Simulation summary

r²SCAN gives GaPt2TiCa (space group No. 119) a density of states within about 0.2 eV of the Fermi level of 0.834 states/eV per atom.
HSE gives Ti2SrN3 (space group No. 71) a bulk modulus of 184 GPa.
HSE06+D3(BJ) predicts that HgB2C8P8 (space group No. 164) has a mean electron effective mass of 1.28 electron masses.
GGA-PBEsol gives CaMgPt2O6 (space group R3) an elastic constant C13 of 147.3 GPa, an elastic constant C33 of 186.3 GPa, an elastic constant C44 of 105.8 GPa, a Poisson's ratio (Hill average) of 0.331, a longitudinal speed of sound in a polycrystal of 5.758 km/s and a transverse speed of sound in a polycrystal of 2.893 km/s.
When Al2MgO4 (Fd-3m) is measured, the volume is 9.42 Å³/atom (diffraction). rigid-ion Morse (force field) predicts that Al2MgO4 (space group No. 63) has a volume of 8.5 Å³ per atom.
r²SCAN predicts that AlBr2I (space group No. 194) has a density of 4.047 g/cm³, a mean distance to the nearest neighbour of 2.907 Å, a lattice constant a of 3.723 Å, a lattice constant c of 21.45 Å and a mean distance from the Al site to its 6 nearest neighbours of 2.636 Å.
SOGGA predicts that RhLa2 (space group No. 164) has a resistivity times mean free path, ρλ (in the basal plane) of 16.21 10⁻¹⁶ Ω m² and a resistivity times mean free path, ρλ (along c) of 13.84 10⁻¹⁶ Ω m².
PET-OMat-S (machine-learned potential) predicts that Nb2TaAs5 (space group No. 36) (remark: without LO-TO splitting) has a highest zone-center phonon frequency of 279 cm⁻¹.
LDA predicts that Ni2NbW6Ta3 (space group No. 71) (remark: doubtful: it includes the strain energy of another functional's geometry) has a formation energy of 0.08 eV per atom.
SevenNet-l3i5 (machine-learned potential) gives Al2In (space group No. 12) (remark: without LO-TO splitting) a highest zone-center phonon frequency of 209 cm⁻¹.
r²SCAN+SOC predicts that Al3AgPtRu (space group No. 38) has a formation energy of -0.46 eV per atom.
PET-OMAD-S (machine-learned potential) gives HgAgCuGeSe3Te (space group No. 1) a shear modulus (Hill average) of 15.32 GPa, a Young's modulus (Hill average) of 41.84 GPa, a highest zone-centre vibration of the computed cell of 247.1 cm⁻¹, an energy of mixing from Ag2HgGeSe3Te and Cu2HgGeSe3Te in the Cm structure of -0.890 meV/atom, a Poisson's ratio (Hill average) of 0.366 and a longitudinal speed of sound in a polycrystal of 3.311 km/s.